First-principles data

| formula | space group | system | experimental value | theory | remark | result |
|---|---|---|---|---|---|---|
| tetragonal SrCuO2 | - | +0.75% [100] uniaxial strain | unstrained SrCuO2 (Cmcm): highest zone-centre phonon 580 cm⁻¹ (single crystal, polarized far-infrared reflectivity fit) | r2SCAN meta-GGA | without LO-TO splitting | highest zone-center phonon 523 cm-1 |
| cubic Pt2CuIn | No. 225 | - | - | r2SCAN meta-GGA | - | density of states within about 0.2 eV of the Fermi level 0.420 states/eV per atom; mean Fermi velocity 7.832 10⁵ m/s; Drude plasma energy (mean over directions) 7.249 eV; resistivity times mean free path, ρλ (mean over directions) 8.404 10⁻¹⁶ Ω m² |
| tetragonal Ca4Zn | No. 87 | - | - | r2SCAN meta-GGA | - | formation energy -0.09 eV/atom |
| tetragonal LiCuIn2Te4 | No. 121 | - | - | r2SCAN meta-GGA | - | hole mass (harmonic mean over directions) 0.279 m_e |
| Mg7Ga | Fm-3m | - | - | DFT (PBEsol) | - | Poisson's ratio (Hill average) 0.276; longitudinal speed of sound in a polycrystal 5.379 km/s; transverse speed of sound in a polycrystal 2.992 km/s; elastic Debye temperature 356.5 K |
| rocksalt stannous selenide | No. 225 | - | SnSe (alpha-SnSe, GeS type, orthorhombic Pnma): bulk modulus 31.1 GPa (synchrotron powder XRD in DAC) | DFT (PBEsol) | - | bulk modulus 55 GPa |
| orthorhombic Ag4Si | No. 65 | lattice fixed to that of Pd4Si | - | DFT (PBEsol) | - | electron-phonon coupling constant λ 0.276; electrons' mean free path at 300 K 16.15 nm |
| hexagonal zinc telluride (ZnTe) | No. 181 | under +2.25% shear between [0001] and [1-100] | - | PET-OMAD-S (machine-learned potential) | - | energy relative to the unstrained cell 1.218 meV/atom; shear stress 0.683 GPa |
| tetragonal SnSbO2I | No. 107 | - | - | SevenNet-0 (machine-learned potential) | - | lowest optical phonon at the zone centre (negative if imaginary) 21.30 cm⁻¹ |
| rhombohedral SrSn2Sb2 | No. 166 | - | - | DFT (PBEsol) | - | calculated band gap 0.00 eV |
| triclinic Ag4TeS7 | No. 1 | - | - | r2SCAN meta-GGA | doubtful: the cell and its end members may not have kept one structure | energy of mixing from AgS2 and AgTe2 in the Cc structure -34.22 meV/atom |
| Na2ScO6I | R-3 | - | - | DFT (PBEsol) | - | elastic constant C13 75.02 GPa; elastic constant C33 208.3 GPa; elastic constant C44 52.30 GPa; Poisson's ratio (Hill average) 0.280; longitudinal speed of sound in a polycrystal 6.916 km/s; transverse speed of sound in a polycrystal 3.825 km/s |
| orthorhombic Cu5Ga | No. 65 | - | - | DFT (PBEsol) | - | calculated band gap 0.00 eV |
| trigonal Ba2TeCl2 | No. 164 | - | - | WC | - | elastic constant C33 45.14 GPa; elastic constant C44 19.26 GPa; Poisson's ratio (Hill average) 0.309; longitudinal speed of sound in a polycrystal 3.436 km/s; transverse speed of sound in a polycrystal 1.806 km/s; elastic Debye temperature 182.3 K |
| monoclinic CdHgSe2 | No. 8 | - | - | HISS | - | volume 28.7 Å³/atom |
| LaAgPt2Al2 | Cccm | - | - | r2SCAN meta-GGA | without LO-TO splitting | highest zone-center phonon 366 cm-1 |